First-principles data

r2SCAN meta-GGA run on cubic CaZrO3 finished: mean atomic volume = 14 Å3/atom [lab value: volume 12.99 Å³/atom (diffraction)]
OFR2 run on PtHg in P4/mmm finished: mean atomic volume = 17 Å3/atom [lab value: volume 16.88 Å³/atom (diffraction)]
HSE06 hybrid DFT run on Li2SO4·H2O in P21, monoclinic, using the r²SCAN-relaxed structure finished: computed minimum direct band gap = 7.70 eV
revPBE+D3 run on CsCl-type LaMg finished: E_form = -0.1 eV atom⁻¹ [lab value: formation enthalpy -17.991 kJ/mol (298 K)]
DFT (PBEsol) run on Sc5Sn3 in P63/mcm, hexagonal finished: mean atomic volume = 23 Å3/atom [lab value: volume 22.85 Å³/atom (diffraction)]
vdW-DF-cx run on delafossite CuInO2 in R-3m finished: E_form = -1.2 eV atom⁻¹
revPBE run on Au in Fm-3m finished: shear modulus of a randomly oriented polycrystal = 16.7 GPa, orientation-averaged Young's modulus = 47.9 GPa, Poisson's ratio (polycrystalline average) = 0.437, elastic modulus C11 = 140 GPa, elastic modulus C12 = 119 GPa, elastic modulus C13 = 119 GPa [lab value: shear modulus 27 GPa (fcc), Young's modulus 79 GPa (annealed), Poisson's ratio 0.42 (fcc), C11 194 GPa (single crystal), C12 163 GPa (single crystal, 300 K)]
B3LYP run on rock-salt AgBr (remark: without LO-TO splitting) finished: highest optical phonon frequency at Γ = 53 1/cm [lab value: highest zone-centre phonon 85 cm⁻¹ (25 K, far-infrared reflection)]
HSE06+D3 run on YCu2 in Imma, orthorhombic finished: E_form = -0.2 eV atom⁻¹
AM05 run on Na2IrO3 in C2/m (remark: the same as without the splitting, since it is a metal in AM05) finished: highest Γ-point phonon frequency including LO-TO splitting = 542 1/cm
vdW-DF2 run on tetragonal Mn2B (remark: in its own antiferromagnetic order) finished: net magnetic moment μ = 0.0 μB/atom
revPBE+D3 run on Na2MnGe2Se6 in I4/mcm, tetragonal (remark: D3 may have made this false) finished: spin magnetic moment of Mn = 4.07 Bohr magnetons
DFT (PBEsol) run on corundum-type V2O3 in R-3c finished: E_form = -2.4 eV atom⁻¹ [lab value: formation enthalpy -1226.7 kJ/mol]
PBE+D3 run on rock-salt MnO in Fm-3m, cubic (remark: D3 may have made this false) finished: mean atomic volume = 11 Å3/atom [lab value: volume 11.02 Å³/atom (diffraction)]
r²SCAN0 run on Sb2O5 in C2/c finished: computed minimum direct band gap = 3.85 eV
r²SCANh run on NaCl-type InTe finished: zone-centre transverse optical phonon frequency = 80.9 1/cm
HSE06 hybrid DFT run on Na2Ga2GeS6 in Fdd2, orthorhombic finished: computed electronic band gap = 3.9 eV [lab value: band gap 3.29 eV (orthorhombic)]
optB88-vdW run on 211 MAX phase Nb2AlC finished: longitudinal wave velocity vl = 7.15 km s⁻¹, speed of sound (shear) = 4.21 km s⁻¹, T_Debye = 565 K [lab value: longitudinal speed of sound 7165 m/s (211 MAX phase), transverse speed of sound 4.306 km/s (polycrystal, ultrasonic speeds of sound), Debye temperature 540 K (polycrystal, calorimetric, low-temperature heat capacity)]
HSEsol run on UAl3 in Pm-3m finished: lattice parameter a = 4.262 angstrom [lab value: a = 4.29 Å (cP4)]
r²SCANh run on TbPO4 in I41/amd, tetragonal (remark: the highest of several in any direction) finished: LO(Γ) frequency = 1201 1/cm
r²SCAN+D3 run on carobbiite (KF) finished: elastic modulus C33 = 84.4 GPa, elastic modulus C44 = 12.0 GPa, elastic modulus C66 = 12.0 GPa [lab value: C44 12.81 GPa (B1, single crystal, 298 K, adiabatic)]
BLYP run on Al2SiO4(OH)2 in Pnma, orthorhombic finished: E_form = -2.5 eV atom⁻¹
PBE0 run on beta-RuP4 in P-1, triclinic finished: computed electronic band gap = 2.6 eV [lab value: band gap 0.64 eV (h, triclinic, powder, 400 to 550 K, thermal gap, twice the resistivity activation energy, resistivity vs temperature)]
r²SCAN, harmonic run on trigonal Li2ZrF6 finished: highest Γ-point phonon frequency including LO-TO splitting = 634 1/cm